- sodium hydrogen selenide (NaHSe) (Ama2, #40), P-on-Se substitution, 1 in every 16 substituted: M08-SO computed largest energy gap near the Fermi level 4.113 eV, computed occupied-unoccupied gap 4.113 eV, net magnetic moment of the simulation cell (spin only) 1 μB, highest spin moment of any atom 0.350 μB
- TiCoPtAl (I-4m2, #119), neutral Pt vacancy, 32 atoms per supercell: r²SCAN electronic density of states near the Fermi level (within about 0.4 eV) 0.403 states/eV per atom
- BaSr₃Ca₂Tc₂O₁₂ (P-4, #81): MS1 computed bandgap energy 0.0 eV
- YNi₂Zn₄, (100)-oriented film, thickness: approx. 10 Å, indexing: ordered cell, substitution: Ag for outermost Zn: GGA-PBEsol average distance from each atom to its closest neighbor 2.527 angstrom, vertical height h between the lowest and highest atoms 9.060 angstrom, substituent–host NN distance in the slab 2.589 angstrom
- SrIr₂Si₂(100) surface (I4/mmm, #139), 16.4 Å slab: TASK workfunction 3.8 eV
- Y2Cu3Zn4Al (P-4m2), neutral Al-on-Y antisite, 40-atom cell, from the pure elements: HSE (remark: doubtful: it includes the strain energy of another functional's geometry) formation energy 2.2 eV
- Y₄BSe₂S (Cmmm, #65): r²SCAN bulk modulus B 82 GPa
- BiSbSeTe2 (R-3m), sheet, 2 layers: r2SCAN+D4 cleaving energy 0.2 J/m²
- Mn₂FeMoO₆ (R3, #146), N-on-O substitution (site 1 of 2), 1 in every 24 substituted: GGA-PBEsol lattice parameter a 4.908 angstrom, lattice parameter c 14.15 angstrom, ⟨d⟩ from the doped site to its 4 NNs 1.935 angstrom, change in cell volume per atom -1.563 %
- Ni₂AgSi(110) surface (P4/mmm, #123), 9.7 Å slab: SCAN+rVV10 (remark: doubtful: it includes the strain energy of another functional's geometry) specific surface energy 1.7 J/m²
- Mg₂HgZnTe₄ (Pm, #6), I-on-Te substitution (next to 1 Hg, 1 Mg and 2 Zn), 1 in every 16 substituted: r²SCAN lattice parameter a 7.847 angstrom, cell length b 4.602 angstrom, lattice parameter c 7.878 angstrom, ⟨d⟩ from the doped site to its 4 NNs 3.096 angstrom, change in cell volume per atom 2.124 %
- La₂Au₃ZnGa₄ (P-4m2, #115), neutral H interstitial, 30 atoms per supercell: r²SCAN maximum displacement of a host atom from its unrelaxed position 0.228 angstrom
- Hg₂GeTe₄ (I-4, #82): HSE computed largest energy gap near the Fermi level 0.871 eV, computed occupied-unoccupied gap 0.871 eV [expt.: band gap 0.4 eV (polycrystal, Goldsmid-Sharp estimate from the measured Seebeck maximum)]
- LaHfRh₂(110) surface (P4/mmm, #123), 4.6 Å slab: TM (remark: doubtful) electronic density of states near the Fermi level (within about 0.2 eV) 0.703 states/eV per atom
- SnGe₃ (P-1, #2): DFT-LDA electronic density of states near the Fermi level (within about 0.4 eV) 0.093 states/eV per atom
- L12 Pt₃Sn (Pm-3m, #221), Si-on-Sn substitution, 1 in every 8 substituted: HISS electronic density of states near the Fermi level (within about 0.4 eV) 0.243 states/eV per atom